Calculated properties

| compound | space group | measured | method | ΔE$_{f}$ [eV per atom] |
|---|---|---|---|---|
| eta-TiNi$_{3}$ | - | formation enthalpy -169 kJ/mol, or -0.437 eV per atom (by direct synthesis calorimetry) | DFT (r2SCAN) | -0.47 |
| CsCdSb | Cmcm, #63 | - | HSEsol | -0.45 |
| Li$_{5}$NCl$_{2}$ | Immm, #71 | - | DFT (r2SCAN) | -1.27 |
| RhPSe | Pmn2$_{1}$, #31 | - | DFT (r2SCAN) | -0.71 |
| NbIrSi | F-43m, #216 | - | DFT (r2SCAN) | -0.84 |
| KMn$_{4}$AsS$_{3}$ | P4/mmm, #123 | - | DFT (r2SCAN) | -0.97 |
| Cs2FeTiO4 | Cmc21 | - | r2SCAN+U | -2.33 |
| BiNiReO$_{6}$ | Pna2$_{1}$, #33 | - | r2SCAN+U | -1.61 |